At the PBEsol+U level, rhombohedral CoSnO3 (space group R-3, rhombohedral) shows a largest on-site spin moment of 2.672 Bohr magnetons.

According to PBEsol, CsVBr3 (space group P63/mmc) (+1.5% biaxial strain in the (0001) plane) has a largest on-site spin moment of 2.484 Bohr magnetons, an energy relative to the unstrained structure of 1.256 meV/atom and an average in-plane normal stress (+ tensile, − compressive) of 0.476 GPa. Experimentally, unstrained CsVBr3 (CsNiCl3 type, P63/mmc) has an ordered moment of 1.87 μB (for V, neutron diffraction).

At the LDA level, orthorhombic MnS (space group Cmc21, orthorhombic) (+1.5% [100] uniaxial strain) shows a largest on-site spin moment of 3.721 Bohr magnetons. As measured, unstrained MnS (α, Fm-3m) has an ordered moment of 5 μB (for Mn, 4.2 K).

According to AM05, MnNbO4 (space group Cmmm) (at 4 GPa) has a largest on-site spin moment of 3.249 Bohr magnetons.

At the LDA level, orthorhombic FeOF (space group Pmn21, orthorhombic) ((001) in-plane biaxial strain of -3.6%) shows a largest on-site spin moment of 3.758 Bohr magnetons. As measured, unstrained FeOF (tetragonal, P42/mnm) has an ordered moment of 4.8 μB (for Fe, neutron diffraction).

At the r2SCAN level, tetragonal Gd2CuO4 (space group I4/mmm, tetragonal) ((001) in-plane biaxial strain of +3%) shows a largest on-site spin moment of 6.751 Bohr magnetons, an energy relative to the unstrained structure of 27.93 meV/atom and an average in-plane normal stress (+ tensile, − compressive) of 11.57 GPa.

At the PBEsol level, cubic perovskite RbMnF3 (keeping the RbVF3 lattice) shows a largest on-site spin moment of 4.048 Bohr magnetons.

At the r2SCAN level, SrFe2Ge2O8 (space group P-3) shows a largest on-site spin moment of 4.050 Bohr magnetons.

According to HSE06, triclinic CuMnO2 (space group P-1, triclinic) (5 GPa) has a largest on-site spin moment of 3.722 Bohr magnetons. Measurements on CuMnO2 (triclinic low-temperature crednerite (C-1 setting), P-1) at ambient pressure find an ordered moment of 3.03 μB (for Mn, 4 K, neutron powder diffraction).

According to PBE, rhombohedral Fe3NiSb12 (space group R-3, rhombohedral) has a largest on-site spin moment of 0.690 Bohr magnetons.

At the r2SCAN level, B2 CuZr (remark: doubtful) shows a largest on-site spin moment of 0.000 Bohr magnetons.

According to r2SCAN, tetragonal Sr2MgCr2O7 (space group P-421m, tetragonal) has a largest on-site spin moment of 1.860 Bohr magnetons.

According to AM05, tetragonal VSiO4 (space group I41md, tetragonal) has a largest on-site spin moment of 0.998 Bohr magnetons.

According to PBE, monoclinic Mg7IrCo4 (space group Cm, monoclinic) has a largest on-site spin moment of 1.400 Bohr magnetons.

According to PBEsol, monoclinic CrHfCN (space group Cm, monoclinic) has a largest on-site spin moment of 2.025 Bohr magnetons.

According to HSE06@PBE, cubic K3MoF6 (space group Fm-3m, cubic) (10 GPa) has a largest on-site spin moment of 2.429 Bohr magnetons.

According to PBEsol, cubic Y2Mn2O7 (space group Fd-3m, cubic) ((110) in-plane biaxial strain of +1%) has a largest on-site spin moment of 2.791 Bohr magnetons, an energy relative to the unstrained structure of 2.445 meV/atom and an average in-plane normal stress (+ tensile, − compressive) of 3.875 GPa.

According to WC, cubic MoOS (space group F-43m, cubic) has a largest on-site spin moment of 1.493 Bohr magnetons.

According to LAK, rhombohedral Mn3WO6 (space group R3, rhombohedral) has a largest on-site spin moment of 4.410 Bohr magnetons. Experiment gives it an ordered moment of 4.4 μB (Ni3TeO6-type, for Mn, 5 K, neutron powder diffraction).

At the r2SCAN level, tetragonal Sr2RuSnO6 (space group I4/m, tetragonal) (5 GPa) shows a largest on-site spin moment of 1.136 Bohr magnetons.

According to r2SCAN, trigonal Ag5BiMnO6 (space group P-31c, trigonal) has a largest on-site spin moment of 3.070 Bohr magnetons.

According to PBE, tetragonal CaRuO2Se (space group P4/mmm, tetragonal) (15 GPa) (remark: doubtful) has a largest on-site spin moment of 0.265 Bohr magnetons.

According to r2SCAN+rVV10, monoclinic CrF2 (space group P21/c, monoclinic) ((100) in-plane biaxial strain of +2.4%) has a largest on-site spin moment of 3.109 Bohr magnetons, an energy relative to the unstrained structure of 4.224 meV/atom and an average in-plane normal stress (+ tensile, − compressive) of 2.410 GPa. In experiments on unstrained CrF2 (distorted rutile, P21/c), the ordered moment is 3.96 μB (for Cr).

At the PBE level, orthorhombic TiMoCo (space group Amm2, orthorhombic) shows a largest on-site spin moment of 0.270 Bohr magnetons.